## BaSrRu<sub>2</sub>O<sub>6</sub> in Imm2, No. 44
r2SCAN results
electronic DOS in a window of about ±0.2 eV centered on the Fermi energy: 0.214 states/eV per atom
spin polarisation near the Fermi level: -92.57 %
largest atomic spin magnetic moment: 1.085 μB

## zinc-blende SiGe, at 4 GPa
PW91 results
K<sub>0</sub>: 87 GPa

## boron nitride, 2D form, +3% biaxial strain in its plane
LDA results
ionisation energy: 6.26 eV

## hcp Ta in P63/mmc
MACE-MPA-0 (machine-learned potential) results
volume per atom: 18.6 Å3/atom
measured: Ta (P-421m): volume 18.44 Å³/atom (295 K, diffraction)

## ZrSnS<sub>2</sub>Se<sub>2</sub>, 2D form
PET-MAD-S 1.6 (machine-learned potential) results
formation enthalpy: -1.05 eV per atom

## SnPbGa<sub>2</sub>P<sub>2</sub>As<sub>2</sub> in Cm, No. 8
PET-MAD-S 1.6 (machine-learned potential) results
G<sub>H</sub>: 28.22 GPa
VRH-averaged elastic modulus E: 73.33 GPa
Hill-averaged Poisson ratio: 0.299
polycrystalline longitudinal elastic wave velocity v<sub>l</sub>: 3.917 km/s
speed of sound (shear waves, polycrystal): 2.096 km/s
elastic Debye temperature θ<sub>D</sub>: 249.2 K

## HFeO2 in P-1, at 2 GPa
PBEsol results
remark: doubtful
electron effective mass m*: 4.72 m_0

## SrCu<sub>2</sub>O<sub>3</sub> in Cmmm, No. 65, -1% biaxial strain in the (001) plane
RPBE results
volume per atom: 14.2 Å3/atom

## A-type Y2O3 in P-3m1
PBE0 results
theoretical bandgap: 6.56 eV
measured: Y2O3 (Ia-3): band gap 5.6 eV (approximate value)

## W<sub>3</sub>MoS<sub>4</sub>Te<sub>4</sub> in Pm, No. 6, +2% uniaxial strain along [010]
LDA results
electronic DOS in a window of about ±0.4 eV centered on the Fermi energy: 0.321 states/eV per atom
energy relative to the unstrained structure: 4.120 meV per atom
uniaxial tensile stress (negative in compression): 2.901 GPa

## LaYCo4P4 in C2/m, +2% biaxial strain in the (001) plane
PBE results
total magnetic moment per atom: 0.31 μB per atom

## Ta4Mo2RuCo in R-3m, -1% biaxial strain in the (0001) plane
MACE-MPA-0 (machine-learned potential) results
energy relative to the unstrained structure: 4.277 meV per atom
mean in-plane stress (negative in compression): -4.329 GPa

## L12 Pt3Ga in Pm-3m
LDA results
electronic DOS in a window of about ±0.2 eV centered on the Fermi energy: 0.601 states/eV per atom
Fermi-surface average of v<sub>F</sub>: 3.657 10⁵ m/s

## wolfram
PBEsol results
density of states at the Fermi level: 0.422 states/eV per atom
Fermi-surface average of v<sub>F</sub>: 8.292 10⁵ m/s
G<sub>H</sub>: 158.3 GPa
VRH-averaged elastic modulus E: 408.5 GPa
C<sub>11</sub>: 546.9 GPa
C<sub>12</sub>: 214.1 GPa
measured: shear modulus 161 GPa (bcc), Young's modulus 407 GPa (bcc, 293 K), C11 523 GPa (bcc, single crystal, 298 K), C12 198 GPa (cubic, single crystal, 293 K)

## calcite-type gallium orthoborate
r2SCAN results
remark: without LO-TO splitting
highest phonon wavenumber at q = 0 (without LO–TO splitting): 1251 cm⁻¹

## Ag3As in Pmm2, +1% biaxial strain in the (001) plane
r2SCAN results
unit-cell edge length a: 3.018 Å
cell parameter along the b axis: 4.740 Å
c-axis lattice parameter: 5.035 Å
theoretical density: 9.189 g/cm3
nearest-neighbor distance averaged over all atoms: 2.889 Å
smallest first-neighbour distance of arsenic: 2.882 Å

## γ-CuBr in F-43m
HSE06 results
theoretical bandgap: 2.13 eV
measured: band gap 2.94 eV (cubic, 300 K, direct)

## ReMoO6 in P4/mmm, -2% uniaxial strain along [100]
r2SCAN results
volume per atom: 13.1 Å3/atom

## MgSnO<sub>2</sub> in P4/nmm, No. 129
r2SCAN results
harmonic average of the effective mass of holes over crystal directions: 1.007 m_0

## SnSiO<sub>4</sub> in P6<sub>3</sub>, No. 173
PBE results
remark: without LO-TO splitting
highest phonon wavenumber at q = 0 (without LO–TO splitting): 1105 cm⁻¹

## ruthenium oxide in P4<sub>2</sub>/mnm, No. 136, +1% biaxial strain in the (001) plane
PBEsol results
electronic DOS in a window of about ±0.2 eV centered on the Fermi energy: 0.604 states/eV per atom
energy relative to the unstrained structure: 2.491 meV per atom
mean in-plane stress (negative in compression): 4.046 GPa

## BaHfH<sub>6</sub> in R-3m, No. 166
PBE results
theoretical density: 7.252 g/cm3
nearest-neighbor distance averaged over all atoms: 2.041 Å
unit-cell edge length a: 3.604 Å
c-axis lattice parameter: 19.65 Å
mean distance between the barium site and the 14 closest atoms: 2.646 Å

## cubic perovskite lanthanum manganese oxide, at 12 GPa
r2SCAN results
total magnetic moment per atom: 0.80 μB per atom

## In5BN6 in P31m
PET-MAD-S 1.6 (machine-learned potential) results
G<sub>H</sub>: 71.43 GPa
VRH-averaged elastic modulus E: 187.5 GPa
C<sub>11</sub>: 262.0 GPa
C<sub>12</sub>: 126.6 GPa
C<sub>13</sub>: 108.1 GPa
C<sub>33</sub>: 288.0 GPa